First-principles data

SnAg₄In₃ (P-6m2) | PET-OMat-S (machine-learned potential) (remark: without LO-TO splitting) | highest zone-center phonon frequency: 136 cm-1
MgZnO₂ (R3m), under 4 GPa | PBEsol (remark: without LO-TO splitting) | highest zone-center phonon frequency: 560 cm-1
Zr₂Al (P6₃/mmc), lattice parameters set to Ti₂Al values | PBEsol (remark: without LO-TO splitting) | highest zone-center phonon frequency: 404 cm-1
chalcopyrite silver gallium ditelluride, -3% equibiaxial strain in (110) | r²SCAN (remark: without LO-TO splitting) | highest zone-center phonon frequency: 213 cm-1
sodium monoxide (P4₂/mnm) | LDA (remark: without LO-TO splitting) | highest zone-center phonon frequency: 372 cm-1
AuInSn (Ima2) | PET-OMat-S (machine-learned potential) (remark: without LO-TO splitting) | highest zone-center phonon frequency: 129 cm-1
Li₃ClI₂ (Imm2) | PET-OMat-S+D3(BJ) (machine-learned potential) (remark: without LO-TO splitting) | highest zone-center phonon frequency: 380 cm-1
Ca4OS3 (Pmn21), +3.6% shear strain between [100] and [010] | PBE0 (remark: without LO-TO splitting) | highest zone-center phonon frequency: 379 cm-1
CaCu₄P₂ (R-3m), +0.5% equibiaxial strain in (0001) | PBEsol (remark: without LO-TO splitting) | highest zone-center phonon frequency: 292 cm-1
KAg₂RhF₆ (R-3) | PBEsol (remark: without LO-TO splitting) | highest zone-center phonon frequency: 505 cm-1
InGaS₃ (Cmc2₁) | MACE-MPA-0+D3(BJ) (machine-learned potential) (remark: without LO-TO splitting) | highest zone-center phonon frequency: 370 cm-1
Fr₂Au₆Se₃S (Cm) | r²SCAN (remark: without LO-TO splitting) | highest zone-center phonon frequency: 324 cm-1
LuCuSe₂ (R-3m) | rev-vdW-DF2 (remark: without LO-TO splitting) | highest zone-center phonon frequency: 301 cm-1
Ca₂Cd₂ZnTe₅ (R3m) | HSE06 (remark: without LO-TO splitting) | highest zone-center phonon frequency: 230 cm-1
orthorhombic lanthanum orthotantalate, -3% equibiaxial strain in (100) | r²SCAN (remark: without LO-TO splitting) | highest zone-center phonon frequency: 857 cm-1; vs experiment: unstrained LaTaO4 (P21/c): highest zone-centre phonon 832 cm⁻¹ (polycrystal, 97.5% dense, infrared reflectivity fit)
vanadium(IV) sulfide (P6₃mc) | LDA (remark: doubtful; without LO-TO splitting) | highest zone-center phonon frequency: 464 cm-1; vs experiment: VS2 (P-3m1): highest zone-centre phonon 390 cm⁻¹ (powder, 5 K, far-infrared absorption in a CsI pellet)
Co₇Al (Fm-3m), uniaxially strained by +1.5% along [001], zero transverse strain | MEAM (force field) (remark: without LO-TO splitting) | highest zone-center phonon frequency: 300 cm-1
KLi₂Bi (Pmmn) | PBEsol (remark: without LO-TO splitting) | highest zone-center phonon frequency: 374 cm-1
In₂GaAlN₄ (R3m) | r²SCAN (remark: without LO-TO splitting) | highest zone-center phonon frequency: 785 cm-1
Mg₂BeHgZn₂Te₆ (C2), under +4.5% shear between [100] and [010] | r²SCAN (remark: without LO-TO splitting) | highest zone-center phonon frequency: 427 cm-1
D019 Fe₃Ga (P6₃/mmc), +1.6% equibiaxial strain in (10-10), other strain components zero | r²SCAN (remark: without LO-TO splitting) | highest zone-center phonon frequency: 289 cm-1
VPdGeSi (Pmn2₁) | PET-OMat-S (machine-learned potential) (remark: without LO-TO splitting) | highest zone-center phonon frequency: 366 cm-1
MnSeF (P3m1), under +0.75% shear between [11-20] and [1-100] | rVV10 (remark: without LO-TO splitting) | highest zone-center phonon frequency: 294 cm-1
Cu₂HgGeS₂Te₂ (C2), +2% equibiaxial strain in (010) | vdW-DF2 (remark: without LO-TO splitting) | highest zone-center phonon frequency: 252 cm-1
TiCrSe₂ (P-31m) | PET-OMat-S (machine-learned potential) (remark: doubtful: it relaxed to a cell whose proportions differ from the given one's by over 8%; without LO-TO splitting) | highest zone-center phonon frequency: 235 cm-1
In₂SnBi₂ (C2/m), +1% equibiaxial strain in (100), other strain components zero | PBEsol (remark: without LO-TO splitting) | highest zone-center phonon frequency: 107 cm-1
Ge₃S₄Se₂ (C2/m) | rVV10 (remark: without LO-TO splitting) | highest zone-center phonon frequency: 335 cm-1
LiAuH₂ (R-3m), -2% uniaxial deformation along [11-20] | vdW-DF2 (remark: without LO-TO splitting) | highest zone-center phonon frequency: 1905 cm-1
KSrP (R-3m) | PET-OMat-S (machine-learned potential) (remark: without LO-TO splitting) | highest zone-center phonon frequency: 244 cm-1
Hg₂Zn₄SeTe₅ (P3m1) | PBEsol (remark: without LO-TO splitting) | highest zone-center phonon frequency: 217 cm-1
Heusler ZrAu₂In | PBEsol (remark: without LO-TO splitting) | highest zone-center phonon frequency: 135 cm-1
indium monobismuthide (P4/nmm) | HSE06+D3(BJ) (remark: without LO-TO splitting) | highest zone-center phonon frequency: 137 cm-1